When the orthorhombic CaLuCuS₃ (101) surface in No. 62 is calculated with DFT-r2SCAN, the surface energy σ is 0.57 J/m^2.
When H at an interstitial site in monoclinic HgBe₂Te₃ in No. 9 is calculated with the study of a defect (r²SCAN+rVV10, against HSE06's band edges), the defect formation enthalpy at mid-gap EF under the growth conditions most favourable to the defect is 1.65 eV.
We ran a learned potential, on slabs that it relaxed and DFT didn't on Cu7NiO8 in P4/mmm (face: (0 0 1)) and found that its Wulff-averaged surface energy from slabs optimized by a machine learning interatomic potential without DFT relaxation is 0.63 J/m^2, its area fraction of the dominant facet family in the Wulff shape (MLIP-relaxed slabs, no DFT relaxation) is 50 %, its equilibrium morphology flatness from MLFF-optimised slabs without DFT re-optimisation is 2.66, its Wulff shape elongation (MLIP-relaxed slabs, no DFT relaxation) is 1, its ECS sphericity from MLFF-relaxed slabs without DFT relaxation is 0.77 and its area fraction of {001} facets in the Wulff shape (MLIP-relaxed slabs, no DFT relaxation) is 50 %.
We ran r²SCAN+U on triclinic Ag₂MoO₅ in No. 2 and found that its energy relative to competing phases is 47 meV per atom.
When monoclinic Li₆CdGe₃Te₂Se₄S₄ in No. 5 is calculated with DFT-r2SCAN, the E_f is -0.90 eV atom⁻¹.
We ran DFT-r2SCAN on orthorhombic Ta₄PtZn₂ in No. 65 and found that its cell volume per atom is 16.2 Å3/atom.
When orthorhombic Ba₂Y₃Ge₄ in No. 62 is calculated with DFT-r2SCAN, the largest atom-resolved magnetic moment is 0.12 Bohr magnetons, the magnetization is 0.04 T and the abs(P(EF)) is 39 %.
We ran r²SCAN+rVV10 on Ca5In2Sb6 in Pbam and found that its bulk modulus B is 41 GPa. Experiment gives it a bulk modulus of 38.2 GPa (speed of sound).
We ran DFT-r2SCAN on tetragonal FeCu₂Al₂ in No. 139 (treated as non-magnetic) and found that its E_f is -0.21 eV atom⁻¹.
We ran DFT-r2SCAN on hexagonal TbBeP in No. 194 and found that its crystal density is 6.90 g/cm3, its energy relative to competing phases is 126 meV per atom and its DOS(EF) is 0.19 per eV per atom.
We ran DFT-r2SCAN on hexagonal Nd₃WO₆(BO₃) in No. 173 and found that its crystal density is 7.05 g/cm3 and its energy relative to competing phases is -24 meV per atom.
We ran DFT-r2SCAN on orthorhombic Rh₅Cd₂SiB₂ in No. 47 and found that its shear modulus G is 68 GPa and its Young's modulus is 181 GPa.
When monoclinic LiCa₇Mg₁₆F₄₈ in No. 3 is calculated with DFT-r2SCAN (remark: the magnetic order is undecided), the largest atom-resolved magnetic moment is 0.47 Bohr magnetons, the magnetization is 0.01 T and the magnetic energy difference ΔE = E_other − EFM (lowest-energy other order) is 0.0 meV per magnetic atom.
When BaPb9W10O40 in I-4 is calculated with DFT-r2SCAN, the net magnetic moment μ is 0.00 μB per atom.
We ran DFT-r2SCAN on tetragonal NbVO₅ in No. 85 and found that its crystal density is 4.03 g/cm3, its energy relative to competing phases is 7 meV per atom and its cohesion energy is 6.33 eV atom⁻¹.
We ran r²SCANh on triclinic BiCu₁₆Zn₇GaGe₇S₃₂ in No. 1 and found that its computed energy band gap is 1.39 eV.
When a neutral N-site vacancy in monoclinic CeZr₂N₄ in No. 12 (N-rich conditions) is calculated with DFT-r2SCAN, the formation enthalpy is 0.24 eV.
When monoclinic Ir₃O₇ in No. 15 is calculated with DFT-r2SCAN, the largest atom-resolved magnetic moment is 0.26 Bohr magnetons, the magnetization is 0.00 T, the abs(P(EF)) is 0.00 % and the magnetic energy difference ΔE = E_other − EFM (lowest-energy other order) is -8 meV per magnetic atom.
We ran band alignment in G0W0 (on r²SCAN's bands) on the orthorhombic LiZnSnSbO₆ (100) surface in No. 34 and found that its IP (G0W0) is 7.45 eV and its E_vac − E_CBM (G0W0, most stable face) is 2.85 eV.
We ran DFT-PBEsol on the orthorhombic YPd₂Si (101) surface in No. 62 and found that its surface energy σ is 1.52 J/m^2.
We ran DFT-r2SCAN on the trigonal Ca₉As₂Se₆ (21̄1̄2) surface in No. 162 and found that its surface energy σ is 0.45 J/m^2.
We ran DFT-r2SCAN on MgCdAs4 in F222 and found that its cell volume per atom is 24.8 Å3/atom.
When TmAgSe2 in Pnma is calculated with DFT-r2SCAN, the shear modulus G is 25 GPa and the Young's modulus is 66 GPa.
When the orthorhombic IrPd₆Au₂Zn₉ (100) surface in No. 65 is calculated with DFT-r2SCAN, the WF is 4.60 eV.
When monoclinic MgCd₂O₃ in No. 12 is calculated with HSEsol, the cell volume per atom is 11.5 Å3/atom.
When orthorhombic La₂WO₆ in No. 19 is calculated with DFT-r2SCAN, the cell volume per atom is 14.9 Å3/atom. Experimentally, La2WO6 (Pmn21) has a volume of 15.04 Å³/atom (298 K, diffraction).
When EuAg23MgAl7F48 in P1 is calculated with DFT-HSE06, the computed energy band gap is 0.00 eV.
When AgAlP2S6 in C2 is calculated with r²SCAN+rVV10, the E_exf is 16.7 meV Å⁻².
We ran DFT-r2SCAN on the cubic OsSi (210) surface in No. 221 and found that its WF is 4.85 eV.
When monoclinic Hf₂Cr₂C₃ in No. 12 is calculated with DFT-r2SCAN, the shear modulus G is 146 GPa and the Young's modulus is 349 GPa.
When the rhombohedral MgZrO₃ (112̄0) surface in No. 161 (against: SiC) is calculated with HSE06, as a correction to r²SCAN, the ionisation energy calculated with HSE06 is 8.20 eV and the HSE06 electron affinity is 1.70 eV.
We ran DFT-r2SCAN on Mn4Fe10Si4Bi5 in Cmmm and found that its E_f is 0.10 eV atom⁻¹.